DFT results

Task: estimate the vdW-DF3-opt2 result for CsTbCdSe3 in Cmcm, no. 63.
Answer: length of lattice vector a 4.248 angstrom, cell length b 15.763 angstrom and c lattice constant 11.052 angstrom
In the lab, it shows a = 4.261, b = 15.832, c = 11.11 Å (153 K, diffraction, on the paper's own axes).

Q: What does SCAN give for rock-salt KCl?
A: The volume per atom is 30 Å³ per atom.
Measurements on it find a volume of 31.08 Å³/atom (298 K, diffraction).

Task: estimate the PBE+D3 result for Ni3Si in Pm-3m, no. 221.
Answer: E_form -0.5 eV per atom
Experimentally, Ni3Si (Pm-3m) has a formation enthalpy of -35.5 kcal/mol, or -0.385 eV/atom (β', cubic).

Q: What does r2SCAN+D4 give for Tb4GaSbS9 in Aea2?
A: The volume per atom is 22 Å³ per atom.
In experiments on it, the volume is 21.94 Å³/atom (293 K, diffraction).

Q: What does r2SCAN+rVV10 give for Pb2VO2(SeO3)2Cl in P21, no. 4?
A: The volume per atom is 15 Å³ per atom.
When Pb2VO2(SeO3)2Cl (P21) is measured, the volume is 15.75 Å³/atom (293 K, diffraction).

Task: estimate the revPBE result for orthorhombic ZnGeN2 in Pna21.
Answer: length of lattice vector a 5.542 angstrom, cell length b 6.535 angstrom and c lattice constant 5.277 angstrom
Measurements on it find a = 6.45, b = 5.462, c = 5.193 Å (ordered orthorhombic, wurtzite-derived, powder X-ray diffraction, on the paper's own axes).

Task: estimate the DFT-PBEsol result for zinc-blende BAs.
Answer: volume per atom 14 Å³ per atom
In the lab, BAs (F-43m) shows a volume of 13.63 Å³/atom (diffraction).

Q: What does G₀W₀@r2SCAN, plus r2SCAN's shift by spin-orbit coupling give for scheelite-type SrWO4 (r2SCAN-optimized structure)?
A: The theoretical band gap is 7.0 eV.